First-principles data

With DFT (PBEsol), we obtain for GeC5 (space group P3m1) (remark: without LO-TO splitting) an ω_max(Γ) of 1238 1/cm. Calculations on zinc-blende indium(III) antimonide (space group F-43m, no. 216) (pressurized to 8 GPa) with DFT (PBE) (remark: without LO-TO splitting) yield an ω_max(Γ) of 201 1/cm. When InSb (zincblende, F-43m) at ambient pressure is measured, the highest zone-centre phonon is 179.6 cm⁻¹ (300 K, polarized micro-Raman). With DFT (PBEsol), we obtain for tetragonal ZrTi2SrO6 (space group P4/mmm, no. 123) (remark: without LO-TO splitting) an ω_max(Γ) of 818 1/cm. With PET-OMat-S (machine-learned potential), we obtain for hexagonal Sn3Th5 (space group P63/mcm, no. 193) (remark: without LO-TO splitting) an ω_max(Γ) of 147 1/cm. With DFT-LDA, we obtain for orthorhombic rubidium tantalate (space group Amm2, no. 38) (remark: without LO-TO splitting) an ω_max(Γ) of 512 1/cm. Calculations on rhombohedral BiSbSTe2 (space group R3m, no. 160) with PBE+D3(BJ) (remark: without LO-TO splitting) yield an ω_max(Γ) of 196 1/cm. Calculations on TaNbI8 (space group P422) with PET-OMat-S (machine-learned potential) (remark: doubtful: it relaxed to a cell whose proportions differ from the given one's by over 8%; without LO-TO splitting) yield an ω_max(Γ) of 185 1/cm. With DFT (PBEsol), we obtain for NaO3Cl (space group P21/m) (remark: without LO-TO splitting) an ω_max(Γ) of 957 1/cm. Experimentally, NaO3Cl (P213) has a highest zone-centre phonon of 984 cm⁻¹ (Raman).